MACE-MPA-0 (machine-learned potential) gives a neutral La vacancy (V_La) in alpha-ThSi2-type LaSi2 (La-rich limit, 30-atom supercell) a formation energy of 3.73 eV.
DFT-PBEsol predicts that MgCd3ZnTe5 (R3m) has a cell parameter a of 4.521 Å, a c lattice constant of 55.53 Å, a theoretical density of 5.397 g/cc, a mean nearest-neighbor separation of 2.749 Å and a closest atom–atom distance of 2.633 Å.
PBEsol+D3(BJ) predicts that a neutral Ga-on-In antisite in InGa3Se2S2 (P3m1) (32-atom cell) has a computed maximum bandgap in the neighbourhood of the Fermi energy of 0.861 eV and a computed HOMO-LUMO gap of 0.861 eV.
r2SCAN+SOC predicts that the (110) surface of ScInN2 (P4/mmm) (11.5 Å film) has an ionization energy of 3.93 eV.
DFT-PBE predicts that the (110) surface of TiNbRu2 (P4/mmm) (4.3 Å film) has a work function of 3.95 eV.
LDA+U predicts that MnSrO3 (P6_3/mmc, #194) (remark: not the ground state) has a magnetization M of 0.60 μ_B/atom.
DFT-PBEsol predicts that a Sb atom occupying a Ge lattice site (Sb_Ge) (next to 3 Sn and 3 Zr) in ordered ZrGe0.75Sn0.25 (P3m1, #156) (+2.4% biaxial strain in the (0001) plane (indexed on the ordered cell), 8.33% Sb doping) has a cell parameter a of 3.654 Å, a c lattice constant of 15.26 Å, a ⟨d_NN⟩ (dopant site, 6-fold coordination) of 2.842 Å and a change in average atomic volume of 0.716 %.
revPBE predicts that Mn2BaP2 (I4/mmm, #139) has a density of states within about 0.4 eV of the Fermi energy of 0.673 states/eV per atom, a spin polarisation near the Fermi level of -35.85 % and a maximum site-projected spin moment of 1.515 μ_B. When Mn2BaP2 (ThCr2Si2-type tetragonal, I4/mmm) is measured, the ordered moment is 4.2 μB (powder, for Mn, neutron diffraction).
DFT-PBE predicts that an Al atom occupying a Zn lattice site (Al_Zn) (site 3 of 4) in Zn2MgO3 (P3m1, #156) (site fraction 1/12) has a substitutional energy of -2.65 eV.
PBEsol0 gives a (100)-oriented Li3PS4 surface (I-42m, #121) (d_slab = 8.3 Å) a computed band gap of 3.83 eV.
DFT-PBE gives SnZnO3 (C2/m, #12) a cell parameter a of 13.04 Å, a cell length b of 3.276 Å, a c lattice constant of 6.175 Å, a theoretical density of 6.026 g/cc, a mean nearest-neighbor separation of 1.988 Å and a β angle of the conventional unit cell of 104.2 degrees.
DFT-PBE predicts that MoZrN2 (P-6m2, #187) has a cell parameter a of 3.007 Å and a c lattice constant of 5.639 Å.
rSCAN predicts that Ta2PdS6 (C2/m) has a computed band gap of 0.00 eV. In the lab, Ta2PdS6 (C2/m) shows a band gap of 0.82 eV (nanostructure, 3 layers).
RPBE gives TaNb3N4 (C2) an atomic volume of 11.1 Å³/atom.
r2SCAN+D3(BJ) predicts that a N atom occupying a S lattice site (N_S) in ordered MoS0.5Se1.5 (P3m1, #156) (site fraction 1/4) has a cell parameter a of 3.254 Å, a c lattice constant of 12.80 Å, a ⟨d_NN⟩ (dopant site, 3-fold coordination) of 1.999 Å and a change in average atomic volume of -1.230 %.
GLLB-SC predicts that Ga5PAs4 (Cm) has a computed maximum bandgap in the neighbourhood of the Fermi energy of 1.309 eV and a computed HOMO-LUMO gap of 1.309 eV. Measurements on GaP0.2As0.8 (alloy, F-43m) find a band gap of 1.67 eV (polycrystal, 1e+17 carriers per cm³, 300 K, direct, electroreflectance).